rev-vdW-DF2 run on iron monoselenide (FeSe) (No. 194) finished: volume per atom = 15 Å³/atom [experiment: volume 17.02 Å³/atom (diffraction)]